[PBE] fluorite-type BaF2: atomic volume = 20.5 Å³ per atom [lab value: volume 19.86 Å³/atom (diffraction)]
[PBEsol] LuO6Y3 (R3, No. 146): K0 = 150 GPa
[PBE] (10-10)-oriented w-BN surface, 8.9 Å thick film: mean distance to the closest neighbouring atom = 1.502 Å, film thickness t from the outermost nuclear positions = 7.261 Å, closest atom–atom distance = 1.394 Å
[LDA] Sn3SSe5 (Cm), sheet, 1 layer (remark: doubtful: it includes the strain energy of another functional's geometry): E_form = -0.29 eV per atom
[PBE] ordered W0.75Mo0.25 (Cmmm, No. 65), Cr substituting for Mo, Cr doping level: 11.1%: electronic density of states near the Fermi level (within about 0.4 eV) = 0.537 states/eV per atom
[PET-OMat-S (machine-learned potential)] (100)-oriented FeMnNiPd surface (Ama2, No. 40), 6.5 Å thick film: surface energy γ = 1.61 J/m2
[PET-OMAD-S (machine-learned potential)] pyrite-type PdSe2, neutral native Se interstitial, Pd-rich case, periodic cell with 24 atoms: ΔEf = 3.20 eV
[PBE+D3(BJ)] ordered In0.5Ga0.5Se (P-3m1, No. 164), Ge substituting for Ga, 1-in-8 doping, with -1.2% equibiaxial strain parallel to (0001) (remark: doubtful): substitution energy = 1.38 eV
[PBEsol+U] ordered ZnSe0.4Te0.6 (R3m, No. 160): calculated electronic band gap = 0.85 eV
[r2SCAN+rVV10] CuPt-ordered InP0.5As0.5, neutral In antisite on the P site, pure-element reservoirs, 28-atom supercell (remark: doubtful: it includes the strain energy of another functional's geometry): ΔEf = 2.53 eV
[r²SCAN] Sb3ScSe2Te4, Sn substituting for Sb (site 2 of 3) in a sheet, 1 in every 6 substituted (remark: doubtful): workfunction = 4.90 eV
[r²SCAN] ordered CsPbBr2.5Cl0.5 (I4/mmm, No. 139): hole effective mass mh* harmonically averaged over directions = 0.185 m_e